crystal  space group  system  method  remark  result  experiment
Ti3MoCN3  Amm2, #38  -2% biaxial strain in the (001) plane  MACE-MPA-0 (machine-learned potential)  -  energy relative to the unstrained cell 16.46 meV/atom; mean in-plane stress, positive in tension -14.47 GPa  -
Cd3MgZn2O6  P31m, #157  +1% uniaxial strain along [11-20], other dimensions held  r²SCAN+D3(BJ)-ATM  -  energy relative to the unstrained cell 0.634 meV/atom; uniaxial stress, positive in tension 1.461 GPa  -
Pt2Si  Fm-3m  -  SevenNet-l3i5 (machine-learned potential)  without LO-TO splitting  highest zone-center phonon frequency 280 cm-1  -
Ge3Si13  Cm  -  DFT-PBE  doubtful  mean electron effective mass 0.29 m_e  -
rock salt yttrium nitride  -  -  DFT (LDA)  -  volume 14.1 Å³/atom  volume = 14.65 Å³/atom (diffraction)
YSc2N3  P4/mmm  -  DFT (r2SCAN)  -  lattice constant a 3.299 Å; lattice constant c 13.92 Å; density 4.840 g/cm³; mean distance to the nearest neighbour 2.267 Å  -
SiSn  Cm, #8  -  DFT (LDA)  -  volume 25.6 Å³/atom  -
zinc tin nitride  P-6m2, #187  -  PBEsol+D3(BJ)  -  density of states within about 0.2 eV of the Fermi level 0.241 states/eV per atom  -
Ti4C3N  Pm-3m, #221  +0.8% biaxial strain in the (001) plane  PET-MAD-S 1.6 (machine-learned potential)  -  volume 10.2 Å³/atom  -
WNb2C3  P-3m1, #164  at 2.5 GPa  DFT (r2SCAN)  -  density of states within about 0.2 eV of the Fermi level 0.394 states/eV per atom  -
MnFeCo3Ni3  R-3m, #166  -0.75% biaxial strain in the (0001) plane  DFT-PBEsol  -  strain normal to the (0001) plane 0.338 %  -
TiWN2  P-6m2, #187  -1% biaxial strain in the (0001) plane  DFT-PBEsol  -  strain normal to the (0001) plane 0.647 %  -
InBCO  -  two-dimensional (2D) nanosheet  DFT-PBE  without LO-TO splitting  highest zone-center phonon frequency 813 cm-1  -
Ti2CSi  R-3m, #166  +0.75% biaxial strain in the (10-10) plane  DFT-PBEsol  -  strain normal to the (10-10) plane -0.494 %  -
TaMoS2Se2  P3m1, #156  -  PBE+D3(BJ)  -  formation energy -0.90 eV/atom  -
CaZnCl4  -  two-dimensional (2D) nanosheet  DFT-PBE  -  ionization energy 8.04 eV  -
strontium hydride  Pnma, #62  on the lattice of BaH2  PBEsol+D3(BJ)  -  mean electron effective mass 0.63 m_e  -
TiSiC2  P3m1, #156  +3% biaxial strain in the (0001) plane, other dimensions held  DFT-PBEsol  -  lowest optical phonon at the zone centre (negative if imaginary) 113.2 cm⁻¹; mean electronic relative permittivity 12.79; long-wavelength refractive index (mean over directions) 3.577  -
NaLi2F3  P2/m, #10  -1% biaxial strain in the (010) plane  PET-MAD-S 1.6 (machine-learned potential)  -  energy relative to the unstrained cell 0.816 meV/atom; mean in-plane stress, positive in tension -1.354 GPa  -
PbSn2SSe2  P-3m1, #164  -3.6% biaxial strain in the (11-20) plane  RPBE  without LO-TO splitting  highest zone-center phonon frequency 207 cm-1  -
NbW3S8  Pmm2, #25  -  DFT-PBE  doubtful  density of states within about 0.4 eV of the Fermi level 0.228 states/eV per atom  -
ErDy4Mn6In18  I-4, #82  -  DFT-PBE  4f levels left out  calculated gap between filled and empty bands at the mesh's k-points, which can be wider than the band gap (0 if under 0.1 eV) 0.00 eV  -
BiInSe3  -  two-dimensional (2D) nanosheet  DFT (r2SCAN)  -  lowest optical phonon at the zone centre (negative if imaginary) 28.24 cm⁻¹  -
ZnAl2O4 spinel  Fd-3m  +3% biaxial strain in the (001) plane, other dimensions held  DFT-PBE  doubtful  hole mass (harmonic mean over directions) 0.858 m_e  -
Ga6AlP3As4  R3m, #160  +2% biaxial strain in the (0001) plane  SevenNet-l3i5 (machine-learned potential)  -  energy relative to the unstrained cell 7.524 meV/atom; mean in-plane stress, positive in tension 2.619 GPa  -
HfSnS4  P-3m1, #164  +1% uniaxial strain along [11-20]  GW (G0W0 from LDA)  -  calculated band gap 1.81 eV  -
TiWN  P3m1, #156  -3% uniaxial strain along [0001]  DFT-PBE  -  mean transverse strain 0.946 %  -
InGaSe2  -  two-dimensional (2D) nanosheet, on the lattice of InGaS2  DFT-PBEsol  doubtful  ionization energy 5.56 eV  -
Cs2BrI  P4/mmm  -  DFT-PBE  without LO-TO splitting  highest zone-center phonon frequency 70 cm-1  -
FeB-type YPt  Pnma, #62  -1.2% uniaxial strain along [001]  DFT (r2SCAN)  -  density of states within about 0.2 eV of the Fermi level 0.562 states/eV per atom; energy relative to the unstrained cell 1.046 meV/atom; uniaxial stress, positive in tension -1.142 GPa  -
Mn2NiO3  P-3m1, #164  -  PET-OMat-S (machine-learned potential)  -  elastic constant C44 69.68 GPa; Poisson's ratio (Hill average) 0.292; longitudinal speed of sound in a polycrystal 6.776 km/s; transverse speed of sound in a polycrystal 3.670 km/s; elastic Debye temperature 552.0 K  -
AlGaN2  R-3m, #166  -  optB88-vdW  -  formation energy -0.80 eV/atom  -